Q: What does PET-OMAD-S (machine-learned potential) give for MgPbSe2 [Pmn2_1, orthorhombic]?
A: The volume is 25.9 Å³ per atom.

Task: estimate the DFT (r2SCAN) result for hexagonal Mn3Ge [P6_3/mmc, hexagonal].
Answer: volume 14.1 Å³ per atom

Q: What does DFT-PBEsol give for Cu2InAlO4 [C2/m, monoclinic]?
A: The volume is 11.8 Å³ per atom.

Task: estimate the hybrid DFT (HSE06) result for InGa2AlSb4 [Amm2, orthorhombic].
Answer: volume 30.5 Å³ per atom

Task: estimate the DFT (r2SCAN) result for KCa2InCl6 [R3, rhombohedral].
Answer: volume 29.8 Å³ per atom

Q: What does hybrid DFT (HSE06) give for Ag2PdPt5 [Amm2, orthorhombic]?
A: The volume is 15.7 Å³ per atom.

As measured, LaPtSn (Pnma) has a volume of 23.63 Å³/atom (diffraction).
Q: What does MS-PBEl give for LaPtSn [P-6m2, hexagonal]?
A: The volume is 24.6 Å³ per atom.

Q: What does HSE12s give for SrSnP [P4/nmm, tetragonal]?
A: The volume is 28.5 Å³ per atom.

Task: estimate the PET-MAD-S 1.6 (machine-learned potential) result for Ag2InGaSe4 [I-4].
Answer: volume 26.4 Å³ per atom

Task: estimate the DFT-PBEsol result for Y3Ir2CuAl3 [P-62m, hexagonal].
Answer: volume 18.5 Å³ per atom

When OsO4 (C2) is measured, the volume is 16.43 Å³/atom (diffraction).
Q: What does HSE06+D3 give for OsO4 [I-42m, tetragonal]?
A: The volume is 17.7 Å³ per atom.

When BeSiN2 (Pna21) is measured, the volume is 8.36 Å³/atom (diffraction).
Task: estimate the DFT (r2SCAN) result for chalcopyrite BeSiN2 [I-42d].
Answer: volume 8.3 Å³ per atom